Simulation summary

When Ta2Zn3O8 in C2/c is calculated with LMBJ, the calculated widest gap near the Fermi level is 5.434 eV and the calculated gap between filled and empty levels is 5.434 eV. When it is measured, the band gap is 4.5 eV (powder, UV-Vis diffuse reflectance).
We ran r2SCAN meta-GGA on the (11-20) surface of AuK2Cs3As2 in R-3m (t_film = 14.9 Å) and found that its calculated band gap is 0.55 eV.
When RuTa8 in I4/mmm is calculated with MACE-MPA-0 (machine-learned potential), the lowest optical phonon at the zone centre (negative if imaginary) is 85.76 cm⁻¹.
We ran DFT (PBEsol) on eldfellite (FeNaS2O8) (remark: not the ground state) and found that its largest spin moment on one atom is 3.916 μB.
When Al2Ba2P2N in I4/mmm is calculated with r2SCAN meta-GGA, the lattice constant a is 4.044 Å, the lattice constant c is 21.42 Å, the density is 3.836 g/cm³, the mean distance to the nearest neighbour is 2.444 Å and the mean distance from N to its 4 nearest neighbours is 2.022 Å.
When Ag_Mg (site 1 of 4) in SnIn2Mg9 in P4/mmm (1-in-36 replacement) is calculated with r2SCAN meta-GGA (remark: doubtful: the k-mesh, or the interpolation on it, may be too coarse), the lattice constant a is 4.454 Å and the lattice constant c is 13.35 Å.
We ran SevenNet-l3i5 (machine-learned potential) on neutral Fe_V in Pt6FeV2 in P-62m (27-atom supercell, referenced to the pure elements) (remark: not the ground state) and found that its formation energy is 0.60 eV.
When Au4C6Se5S in P1 is calculated with DFT (PBEsol) (remark: doubtful: the cell and its end members may not have kept one structure), the energy of mixing from Au2C3S3 and Au2C3Se3 in the P-1 structure is 1.103 meV/atom.
We ran r2SCAN meta-GGA on the (11-20) surface of NiAs-type niobium monosulfide (t_film = 8.1 Å) and found that its surface energy is 1.18 J/m².
When Se_Te (site 3 of 3) in Zn2MgTe3 in Cc (1-in-18 replacement) is calculated with HSE06 hybrid DFT, the calculated widest gap near the Fermi level is 2.438 eV and the calculated gap between filled and empty levels is 2.438 eV.
We ran DFT (PBEsol) on WVNb2 in Fm-3m (remark: without LO-TO splitting) and found that its highest zone-center phonon is 252 cm⁻¹.
When Cd_Mg (13-fold site) in Pt3Hf2Mg2 in R3m (1-in-8 replacement) is calculated with r2SCAN meta-GGA, the lattice constant a is 4.527 Å, the lattice constant c is 21.99 Å, the mean distance from the doped site to its 13 nearest neighbours is 3.006 Å and the change in volume per atom is 0.514 %.
We ran r2SCAN+D3(BJ) on a substitutional vanadium impurity at the Mo site in MoTiW2S8 in P3m1 (1-in-4 replacement) and found that its substitution energy is 0.04 eV.
When neutral Ga_P in ordered GaP0.2Sb0.8 in I-4 (40-atom supercell, referenced to the pure elements) is calculated with DFT-LDA (remark: doubtful: it includes the strain energy of another functional's geometry), the formation energy is 1.31 eV.
When the (010) surface of Ni6PdCo5 in Cmmm (t_film = 10.4 Å) is calculated with DFT (PBEsol), the work function is 4.88 eV.
We ran HSE06 hybrid DFT on the (110) surface of Al2AuSc3 in P4/mmm (t_film = 7.2 Å) and found that its calculated band gap is 0.00 eV.